Computed values

r²SCAN+rVV10 run on sphalerite ZnSe finished: calculated least direct gap = 1.85 eV [measured: band gap 2.82 eV (zincblende, direct)]
r²SCAN+D4 run on NbO₄Cl [P2₁] finished: net moment = 0.00 μB per atom
HSE06 hybrid DFT run on V₂SnBaO₈ [C2/m] finished: calculated band gap = 4.84 eV
r²SCAN+rVV10 run on LiPO₃ [Cc] finished: density = 2.11 g/cm³, energy above competing phases = 32 meV/atom, cohesive energy = 5.20 eV/atom [measured: LiPO3 (monoclinic, P2/c): density 2.461 g/cm³]
anisotropic Eliashberg theory in PBEsol run on ordered Ta₀.₅Nb₀.₅ [Cmmm] finished: superconducting temperature by anisotropic Eliashberg theory = 11.1 K
r2SCAN meta-GGA run on TaSiTe [P4/nmm] finished: resistivity at 300 K of a square wire 8 nm wide in r2SCAN = 38.9 μΩ cm
r²SCAN, for the best-conducting or the mean polarisation run on Sn₂Pb₃Ba [P3̄m1] finished: energy of the lowest plasmon for the best-conducting or the mean polarisation = 11.33 eV
r²SCAN+rVV10 run on matlockite-type BaIF [P4/nmm] finished: net moment = 0.00 μB per atom
r²SCAN+D4 run on Bi2IBr [C2/m] finished: density-of-states mass of the electrons = 0.33 mₑ, electrons' least distance to the next band, among the states near their edge = 0.41 eV, electron mass in the lightest direction = 0.12 mₑ, electron mass in the heaviest direction = 1.54 mₑ, electrons' distance to the next band at their edge = 0.74 eV, density-of-states mass of the holes = 1.18 mₑ
r2SCAN meta-GGA run on LiInSe [Aem2] finished: mean electron mass = 0.39 electron masses
r2SCAN meta-GGA run on Al₄Ga₃Si₃As₆ [R3m] finished: volume = 22.4 Å³ per atom
r2SCAN meta-GGA run on Rb3LuGe3O9 [Pna21] finished: energy of formation = -2.24 eV per atom
r2SCAN meta-GGA run on ZnAuC₃N₃ [Ima2] (remark: without LO-TO splitting) finished: top optical phonon = 2290 cm⁻¹
r2SCAN meta-GGA run on TiZnRb₂O₄ [Pc] finished: density = 4.13 g/cm³, energy above competing phases = 10 meV/atom, cohesive energy = 4.74 eV/atom
r2SCAN meta-GGA run on CsF [P6₃/mmc] finished: net moment = 0.00 μB per atom
r2SCAN meta-GGA run on ScKP₂O₇ [R3m] finished: volume = 14.9 Å³ per atom [measured: ScKP2O7 (P21/c): volume 14.15 Å³/atom (293 K, diffraction)]